According to evGW0, In4Te3 [#58] (structure from r2SCAN with the rVV10 vdW correction) has a theoretical direct band gap of 0.60 eV. When it is measured, the band gap is 0.48 eV.
At the BEEF-vdW level, Ba2ZrS4 [I4/mmm] shows a lattice constant a of 5.003 Å and a cell length c of 15.915 Å. Experiment gives it a = 4.854, c = 15.911 Å (single crystal, 100 K, single-crystal X-ray diffraction).
At the r2SCANh level, NaCl-type BaTe (structure from r2SCAN with the rVV10 vdW correction) shows a theoretical band gap of 2.44 eV.
At the r2SCAN0 level, β-FeSO4 (remark: in its own antiferromagnetic order) shows a magnetization M of 0.00 μ_B/atom.
At the rev-vdW-DF2 level, AlB2-type CrB2 [#191] shows a sound velocity, longitudinal of 9.85 km/s, a transverse sound velocity of 5.99 km/s and a ΘD of 994 K. In the lab, it shows a Debye temperature of 545 K (calorimetric, low-temperature specific heat).
At the HSE06+D3 level, Ru3Sn7 [#229] shows a ΔEf of -0.40 eV per atom.
According to B3LYP, MnGa4 [#229] has a lattice constant a of 5.716 Å. Experiment gives it a = 5.596 Å (cubic PtHg4 type, 300 K, powder X-ray diffraction).
According to GGA-PBEsol, Na6Si3OS8 [P21/c] has a lattice constant a of 6.781 Å, a b-axis lattice constant of 14.343 Å, a cell length c of 17.435 Å and a β of 112.38 deg.
At the GGA-PBE level, Co4Nb2O9 [#165] shows a theoretical band gap of 0.00 eV.
At the PBE+D3 level, Bi4O3(BO3)2 [#14] shows a theoretical band gap of 2.89 eV. In experiments on it, the band gap is 3.02 eV.
According to HSE06+D3, beta-GaS has a theoretical band gap of 2.18 eV. As measured, it has a band gap of 2.5 eV.
According to r2SCAN+D4, eitelite Na2Mg(CO3)2 has a theoretical direct band gap of 5.41 eV.
According to DFT-LDA, Ba(IO3)2·H2O [#15] has a ΔEf of -1.33 eV per atom. Measurements on it find a formation enthalpy of -1337 kJ/mol for Ba(IO3)2(H2O), or -1.155 eV/atom (monoclinic, 298 K).
According to GGA-PBEsol, Ir3Ge7-type Mo3Sb7 has a sound velocity, longitudinal of 4.79 km/s, a transverse sound velocity of 2.59 km/s and a ΘD of 308 K. Measurements on it find a Debye temperature of 283 K (polycrystal, calorimetric, relaxation calorimetry).
According to SCAN, IrSb3 [Im-3] has a mean atomic volume of 24.9 Å³ per atom. In experiments on IrSb3 (Im-3), the volume is 24.76 Å³/atom (diffraction).
At the r2SCAN+D3 level, B2 YRh [#221] shows a mean atomic volume of 19.6 Å³ per atom. Measurements on it find a volume of 19.77 Å³/atom (diffraction).
At the optB88-vdW level, PbVO3Cl [Pnma] shows a lattice constant a of 10.133 Å, a b-axis lattice constant of 5.296 Å and a cell length c of 7.185 Å. When it is measured, a = 10.022, b = 5.288, c = 7.171 Å (single crystal, 153 K, single-crystal X-ray diffraction, on the paper's own axes).
At the revPBE+D3 level, spinel HgCr2S4 (remark: D3 may have made this false) shows a lattice constant a of 10.193 Å. When it is measured, a = 10.256 Å (normal cubic spinel, 300 K, powder XRD).
According to BLYP, orthorhombic BaI2 [#62] has a lattice constant a of 9.131 Å, a b-axis lattice constant of 5.682 Å and a cell length c of 11.467 Å. In the lab, BaI2 (Pnma) shows a = 8.922, b = 5.304, c = 10.695 Å (quoted from Brackett et al., on the paper's own axes).
According to HSE, TlCl [Pm-3m] has a ΔEf of -1.03 eV per atom. In the lab, it shows a formation enthalpy of -205.2 kJ/mol (298 K).
At the vdW-DF3-opt2 level, CsLu7Se11 [#64] shows a lattice constant a of 15.805 Å, a b-axis lattice constant of 13.818 Å and a cell length c of 19.450 Å. As measured, CsLu7Se11 (Cmce) has a = 15.849, b = 13.858, c = 19.509 Å (293 K, diffraction, on the paper's own axes).
According to QSGW, NaInSe2 [#166] (based on the r2SCAN crystal structure) has a theoretical direct band gap of 2.82 eV.
At the diffusion Monte Carlo level, NaI [Fm-3m] (on the r2SCAN+rVV10 structure) shows an atomization energy per atom of 2.76 eV per atom. As measured, it has a cohesive energy of 120.2 kcal/mol, or 2.606 eV per atom.
According to optB86b-vdW, RhSi [#14] has a mean atomic volume of 13.3 Å³ per atom. Measurements on it find a volume of 13.04 Å³/atom (diffraction).